{"compound": "SrMgZnGa2", "space_group": "I-4m2, No. 119", "system": "pressure: 3 GPa", "method": "optB88-vdW", "density of states within about 0.2 eV of the Fermi level [states/eV per atom]": 0.411}
{"compound": "Ag2CdGeS4", "space_group": "I-42m, No. 121", "system": "under uniaxial strain of +1% in the [100] direction", "method": "DFT (r2SCAN)", "remark": "without LO-TO splitting", "top optical phonon [cm⁻¹]": 370}
{"compound": "CsCl-type cadmium(II) oxide", "method": "vdW-DF3-opt2", "density of states within about 0.2 eV of the Fermi level [states/eV per atom]": 0.329, "mean Fermi velocity [10⁵ m/s]": 1.532, "energy relative to the wurtzite structure [meV/atom]": 318.5}
{"compound": "Ag2BiAsO6", "space_group": "C2", "system": "-1.2% uniaxial strain along [100]", "method": "r2SCAN+SOC", "volume [Å³ per atom]": 13.7}
{"compound": "RuNiAl2", "space_group": "Fm-3m", "method": "optB88-vdW", "volume [Å³ per atom]": 12.8}
{"compound": "InAlAsSb", "space_group": "Pmm2, No. 25", "system": "uniaxial ε_[010] = +2.4%, ε_⊥ = 0", "method": "MACE-MPA-0 (machine-learned potential)", "lowest optical phonon at the zone centre (negative if imaginary) [cm⁻¹]": 40.27}
{"compound": "ScNaSe2", "space_group": "R3m, No. 160", "method": "PET-OMAD-S (machine-learned potential)", "volume [Å³ per atom]": 25.0}
{"compound": "lanthanum(III) bromide", "space_group": "Cmcm, No. 63", "method": "r2SCAN+D3(BJ)", "volume [Å³ per atom]": 31.0, "measured": "LaBr3 (P63/m): volume = 30.98 Å³/atom (diffraction)"}
{"compound": "NbPd2", "space_group": "Immm, No. 71", "method": "PET-OMat-S (machine-learned potential)", "volume [Å³ per atom]": 16.0}
{"compound": "WAlO4", "space_group": "C2/m", "method": "TM", "volume [Å³ per atom]": 10.0, "measured": "volume = 9.78 Å³/atom (diffraction)"}
{"compound": "CdTl2Cl2", "space_group": "I4/mmm", "method": "DFT (r2SCAN)", "mean electron mass [electron masses]": 0.32}
{"compound": "β-mercuric sulfide", "space_group": "F-43m, No. 216", "method": "r2SCAN+D3(BJ)", "lattice constant a [Å]": 5.908, "density [g/cm³]": 7.495, "mean distance to the nearest neighbour [Å]": 2.558, "shortest distance from Hg to another atom [Å]": 2.558, "measured": "a = 5.85 Å (zincblende, 300 K), density = 7.73 g/cm³ (cubic, black, 293 K)"}
{"compound": "Lu3GeSe2", "space_group": "Immm, No. 71", "method": "optB88-vdW", "energy of formation [eV per atom]": -1.48}
{"compound": "Zn2Y6Ga3Si", "space_group": "I4mm, No. 107", "method": "HSE12+SOC", "density of states within about 0.4 eV of the Fermi level [states/eV per atom]": 0.355}
{"compound": "Rh3IrAl4", "space_group": "P4/mmm, No. 123", "method": "WC", "energy of formation [eV per atom]": -1.04}
{"compound": "MgAl2F8", "space_group": "C2/m, No. 12", "method": "rVV10", "mean distance from Al to its 4 nearest neighbours [Å]": 1.699}
{"compound": "Mg5ZnTe6", "space_group": "P31m, No. 157", "method": "TASK", "mean electron mass [electron masses]": 0.42}
{"compound": "Pb3MgSnS5", "space_group": "R3m, No. 160", "method": "DFT (LDA)", "remark": "doubtful: the gap is so narrow that the bands may be crossed or inverted", "calculated smallest direct gap [eV]": 0.248}
{"compound": "MgLa2Y", "space_group": "P4mm, No. 99", "system": "(001) biaxial strain, ε = -0.8%", "method": "WC", "density of states within about 0.2 eV of the Fermi level [states/eV per atom]": 1.328, "mean Fermi velocity [10⁵ m/s]": 2.778}
{"compound": "FeIr3", "space_group": "I4/mmm, No. 139", "method": "DFT (r2SCAN)", "calculated band gap [eV]": 0.00}
{"compound": "BaLi2Se2", "space_group": "I4/mmm, No. 139", "method": "hybrid DFT (HSE06)", "remark": "doubtful", "mean electron mass [electron masses]": 0.48}
{"compound": "Co2SbAsSe2", "space_group": "P21, No. 4", "method": "r2SCAN+rVV10", "volume [Å³ per atom]": 16.7}
{"compound": "BaZnGa2Mg", "space_group": "I-4m2, No. 119", "method": "DFT (r2SCAN)", "calculated band gap [eV]": 0.00}
{"compound": "BeHgGeTe4", "space_group": "I-4", "method": "PBEsol+D3(BJ)", "remark": "doubtful: it includes the strain energy of another functional's geometry", "energy of formation [eV per atom]": -0.04}